First-principles data

Sr2CuO2Br2 (space group I4/mmm)
functional: RPBE
remark: it relaxed far from the starting structure
formation energy from the elements: -1.82 eV per atom

FeGa3 (space group P42/mnm)
functional: DFT-r2SCAN
formation energy from the elements: -0.10 eV per atom
observed: formation enthalpy -99.2 kJ/mol (powder, 298 K, direct synthesis calorimetry)

C40 TaSi2 (space group P6422), r2SCAN-optimized structure
functional: RPA
formation energy from the elements: -0.44 eV per atom
observed: formation enthalpy -119.2 kJ/mol, or -0.4118 eV/atom (hexagonal)

CdSnP2 chalcopyrite
functional: LAK
formation energy from the elements: -0.22 eV per atom
observed: formation enthalpy -89.8 kJ/mol

Ba2TbNbO6 (space group I4/m)
functional: HSE06+D3
formation energy from the elements: -3.30 eV per atom

AuCu3-type TmPt3
functional: rVV10
formation energy from the elements: -1.06 eV per atom
observed: formation enthalpy -364 kJ/mol (give or take 0.022, by direct synthesis calorimetry)

Ce3Pd3Bi4 (space group I-43d)
functional: revPBE+D3
formation energy from the elements: -0.76 eV per atom

trigonal SbI3
functional: rVV10
formation energy from the elements: -0.33 eV per atom
observed: formation enthalpy -100.4 kJ/mol (298 K)